First-principles data

tetragonal Sc5PSe4 (space group I4/m), +0.8% axial strain in the [100] direction by DFT (PBEsol) -> cell volume per atom 19.5 Å³ per atom
trigonal TeP2O6F2 (space group P-3), biaxial ε∥ = +1%, (0001) plane by optPBE-vdW -> cell volume per atom 14.7 Å³ per atom
rhombohedral Ag7Cu (space group R-3m), biaxial ε∥ = -3%, (0001) plane by GFN1-xTB (tight binding) -> cell volume per atom 17.9 Å³ per atom
tetragonal Pt4Se (space group P-421c) by DFT (PBEsol) -> cell volume per atom 15.8 Å³ per atom
tetragonal Ag2AlBO4 (space group I-4) by SevenNet-l3i5 (machine-learned potential) -> cell volume per atom 11.3 Å³ per atom
trigonal ordered Mg0.375Hg0.125Zn0.5Se (space group P3m1), biaxial ε∥ = -3%, (0001) plane by PET-MAD-S 1.6 (machine-learned potential) -> cell volume per atom 23.9 Å³ per atom
tetragonal Ta8Ru (space group I4/mmm), biaxial ε∥ = -3%, (100) plane by r2SCAN meta-GGA -> cell volume per atom 17.0 Å³ per atom
orthorhombic Hf3Co6B3Si2Ge (space group Fmm2), biaxial ε∥ = -2.25%, (001) plane by r2SCAN meta-GGA -> cell volume per atom 11.4 Å³ per atom
AgCd2InSe4 (space group I-42m) by DFT (PBEsol) -> cell volume per atom 27.8 Å³ per atom
tetragonal La2Zn5Ga3 (space group P-4m2) by r2SCAN meta-GGA -> cell volume per atom 19.5 Å³ per atom
LuScTa2O8 (space group P2) by r2SCAN meta-GGA -> cell volume per atom 12.1 Å³ per atom
orthorhombic Co3Ni3GeSi5 (space group Pmm2) by DFT (PBEsol) -> cell volume per atom 11.3 Å³ per atom
hcp Al (space group P63/mmc), -1.6% axial strain in the [0001] direction by OFR2 (remark: doubtful: the k-mesh, or the interpolation on it, may be too coarse) -> cell volume per atom 15.7 Å³ per atom [measured: unstrained Al (Fm-3m): volume 16.41 Å³/atom (diffraction)]
rhombohedral ordered SnSi2.5Ge0.5C3 (space group R3m), at 2.5 GPa by GFN1-xTB (tight binding) -> cell volume per atom 12.8 Å³ per atom
orthorhombic CdZrO3 (space group Pnma), at 20 GPa by DFT (PBEsol) -> cell volume per atom 11.4 Å³ per atom
LiZrPdAl (space group P42/mmc) by rMS-RPBEl -> cell volume per atom 16.4 Å³ per atom